USbTe (P4/nmm): theory against experiment

Volume
- calculated, DFT (LDA): 25.86 Å³/atom
- calculated, hybrid DFT (HSE06): 29.2 Å³/atom
- calculated, MACE-MPA-0 (machine-learned potential): 28.04 Å³/atom
- calculated, DFT (r2SCAN): 29.37 Å³/atom
- calculated, r2SCAN+rVV10: 28.81 Å³/atom
- calculated, PET-OMat-S (machine-learned potential): 28.21 Å³/atom
- calculated, DFT-PBE: 28.42 Å³/atom
- calculated, DFT-PBEsol: 26.53 Å³/atom
- expt.: 28.15 Å³/atom (diffraction)

Lattice constant c
- calculated, DFT-PBEsol: 8.825 Å
- expt.: 9.063 Å (tetragonal P4/nmm, quoted experimental lattice constant)
- expt.: 9.057 Å (diffraction)

Lattice constant a
- calculated, DFT-PBEsol: 4.247 Å
- expt.: 4.321 Å (ZrSiS type)
- expt.: 4.319 Å (diffraction)